DFT results

TaScB2 (space group Pmn2_1), uniaxial [010] strain of +1.5% by AM05 -> density of states N(E) averaged over approximately EF ± 0.2 eV 0.509 states/eV per atom
AlNi2Ag (space group F-43m), at a pressure of 3 GPa by LAK -> density of states N(E) averaged over approximately EF ± 0.2 eV 0.585 states/eV per atom, average Fermi velocity 5.649 10⁵ m/s
V6CN2 (space group P312) by PBEsol -> density of states N(E) averaged over approximately EF ± 0.2 eV 0.516 states/eV per atom
ordered NaBa1.5Sr1.5 (space group R3m) by PBE -> density of states N(E) averaged over approximately EF ± 0.2 eV 1.401 states/eV per atom
ZrSi (space group P63/mmc), +1.6% biaxial strain in the (0001) plane, other dimensions held by r²SCAN (remark: doubtful: the k-mesh, or the interpolation on it, may be too coarse) -> density of states N(E) averaged over approximately EF ± 0.2 eV 0.285 states/eV per atom, average Fermi velocity 5.089 10⁵ m/s
VCuKN2 (space group P-4m2) by r²SCAN -> density of states N(E) averaged over approximately EF ± 0.2 eV 0.252 states/eV per atom, spin polarization near the Fermi level 96.37 %, largest atomic spin magnetic moment 1.104 μB
lutetium monoselenide (space group Fm-3m), same cell size and shape as LuS by PBE -> density of states N(E) averaged over approximately EF ± 0.2 eV 0.405 states/eV per atom, average Fermi velocity 9.852 10⁵ m/s
AgBePt2 (space group Fm-3m) by r²SCAN (remark: doubtful) -> density of states N(E) averaged over approximately EF ± 0.2 eV 0.163 states/eV per atom
TaHf (space group P-3m1) by LDA -> density of states N(E) averaged over approximately EF ± 0.2 eV 1.543 states/eV per atom, average Fermi velocity 3.001 10⁵ m/s
MgLa3 (space group Pm-3m) by LDA (remark: doubtful) -> density of states N(E) averaged over approximately EF ± 0.2 eV 1.160 states/eV per atom
VNbC2 (space group R-3m) by LDA -> density of states N(E) averaged over approximately EF ± 0.2 eV 0.439 states/eV per atom, average Fermi velocity 4.766 10⁵ m/s
gallium(II) sulfide (space group Fm-3m) by PBE+D3(BJ) -> density of states N(E) averaged over approximately EF ± 0.2 eV 0.416 states/eV per atom, average Fermi velocity 8.739 10⁵ m/s
Pd2ThGe2 (space group I4/mmm) by r²SCAN -> density of states N(E) averaged over approximately EF ± 0.2 eV 0.424 states/eV per atom, G_VRH 48.89 GPa, E_Hill 131.3 GPa, stiffness matrix element C11 193.2 GPa, stiffness matrix element C12 95.77 GPa, stiffness matrix element C13 120.0 GPa
NiAu2Fe (space group P4/mmm) by r²SCAN (remark: not the ground state) -> density of states N(E) averaged over approximately EF ± 0.2 eV 0.864 states/eV per atom, spin polarization near the Fermi level -70.84 %, largest atomic spin magnetic moment 3.268 μB
LaMnSi (space group P4/nmm) by r²SCAN -> density of states N(E) averaged over approximately EF ± 0.2 eV 0.617 states/eV per atom, spin polarization near the Fermi level -74.17 %, largest atomic spin magnetic moment 2.225 μB; vs measured: ordered moment = 3.27 μB (powder, for Mn, 1.4 K, neutron diffraction)
NiCoGe2Si2 (space group R-3m) by RPBE -> density of states N(E) averaged over approximately EF ± 0.2 eV 0.261 states/eV per atom